tetragonal magnesium zinc oxide MgZn<sub>2</sub>O<sub>3</sub> in I-4m2, ε<sub>biax</sub> = +2% in the (100) plane / GW (G0W0 from PBE) / calculated min. direct gap 2.780 eV; vs measured: MgZn2O3 (alloy, P63mc): band gap 3.99 eV (film, optical transmission)